Cr2TaNbC4 (Imma) (Imma order with 62% unlike pairs) was studied in DFT (PBEsol) (remark: not the ground state), where its volume equals 9.8 Å³/atom. Within PET-OMAD-S (machine-learned potential), B2 Ga2 N3 P1 (R3m) is found to have a volume of 10.1 Å³/atom. CuF2 (cupric fluoride) (Cmce) was studied in DFT-LDA (remark: not the ground state; doubtful), where its volume equals 10.7 Å³/atom. In the lab, CuF2 (P21/c) shows a volume of 11.57 Å³/atom (diffraction). Within PET-MAD-S 1.6 (machine-learned potential), Ti3Nb2V2N7 (R3m) (+2.25% biaxial strain in the (0001) plane) is found to have a volume of 9.8 Å³/atom. Within DFT (PBEsol), C1 Mg1 Ti2 (R-3m) is found to have a volume of 15.0 Å³/atom. Bi1 La3 Se2 (P-3m1) ((0001)-plane biaxial strain: +1.5%) was studied in PET-OMAD-S (machine-learned potential), where its volume equals 30.2 Å³/atom. YNiCuZn (R3m) (-1% uniaxial strain along [11-20]) was studied in r2SCAN meta-GGA, where its volume equals 16.8 Å³/atom. Within r2SCAN meta-GGA, ordered Hf0.5Zr0.25Ti0.25N (C2/m) is found to have a volume of 11.2 Å³/atom.